DFT results

crystal  space group  method  remark  result  measured
Cs$_2$W$_3$O$_9$(TeO$_3$)  #173  revPBE+D3  of the electrons alone, at long wavelengths  index of refraction (n) 2.08; birefringence magnitude 0.173  -
γ-CuI  F-43m  HSE06+D3  -  formation energy from the elements -0.27 eV atom⁻¹  formation enthalpy = -67.8 kJ/mol (marshite, 298 K)
tetragonal BaWO$_4$  -  BLYP  -  polycrystalline shear modulus G 22.7 GPa; E$_{iso}$ 59.5 GPa; polycrystalline Poisson's ratio ν 0.308; single-crystal elastic constant C11 83.2 GPa; single-crystal elastic constant C12 41.8 GPa; single-crystal elastic constant C13 35.9 GPa  -
rhodochrosite (MnCO3)  -  revPBE  -  polycrystalline shear modulus G 36.6 GPa; E$_{iso}$ 96.0 GPa; polycrystalline Poisson's ratio ν 0.313; single-crystal elastic constant C11 168 GPa; single-crystal elastic constant C12 74.9 GPa; single-crystal elastic constant C13 52.3 GPa  C11 = 224 GPa (Brillouin scattering), C12 = 93 GPa (Brillouin scattering), C13 = 76 GPa (Brillouin scattering)